Simulation summary

## LiNiSi (P4/nmm)
DFT (r2SCAN) results
bulk modulus K: 54 GPa

## Ir2Be (P-3m1)
r2SCAN+rVV10 results
bulk modulus K: 294 GPa

## Y4ZrSi3 (I4/mcm)
DFT (r2SCAN) results
bulk modulus K: 78 GPa

## MoO3 (Pmc2_1)
DFT (r2SCAN) results
bulk modulus K: 32 GPa

## RhSiSe3 (R-3)
r2SCAN+rVV10 results
bulk modulus K: 44 GPa

## Bi10Ge4O23 (P1)
DFT (r2SCAN) results
bulk modulus K: 59 GPa

## Mn5Ge3 (P6_3/mcm)
DFT (r2SCAN) results
bulk modulus K: 104 GPa

## Ba3AgCrN3 (P6_3/m)
DFT (r2SCAN) results
bulk modulus K: 38 GPa

## HgBe3Te4 (I-42m)
DFT (r2SCAN) results
bulk modulus K: 54 GPa

## Mn4(OH)9F7·H2O (P1)
r2SCAN+rVV10 results
bulk modulus K: 51 GPa

## KNaSr4Ti4Ta2N12 (P4/nmm)
DFT (r2SCAN) results
bulk modulus K: 115 GPa

## Nd5Er9Pt6 (Cm)
DFT (r2SCAN) results
bulk modulus K: 61 GPa

## Hf2GeSiO8 (I-4)
DFT (r2SCAN) results
bulk modulus K: 247 GPa

## BaSc6Te8 (P2/m)
DFT (r2SCAN) results
bulk modulus K: 44 GPa

## RbMgBi (P4/nmm)
DFT (r2SCAN) results
bulk modulus K: 20 GPa

## SrAlSi (P-6m2)
DFT (r2SCAN) results
bulk modulus K: 56 GPa

## CdIn2Se3S (R-3m)
r2SCAN+rVV10 results
bulk modulus K: 66 GPa

## chalcopyrite CuInTe2
r2SCAN+rVV10 results
bulk modulus K: 52 GPa
lab value: bulk modulus 45.4 GPa

## NaLaTa2O7 (Imma)
DFT-PBEsol results
bulk modulus K: 155 GPa

## Hf3Ti2Ta7Au3 (Cmmm)
DFT-PBEsol results
bulk modulus K: 171 GPa

## TiAl2Si (I4/mmm)
DFT (r2SCAN) results
bulk modulus K: 125 GPa

## Hf6TiN8 (Fm-3m)
DFT (r2SCAN) results
bulk modulus K: 261 GPa

## AlCr4Te4 (I4/m)
DFT (r2SCAN) results
bulk modulus K: 42 GPa

## Ni2Pd2Pt (R-3m)
DFT (r2SCAN) results
bulk modulus K: 196 GPa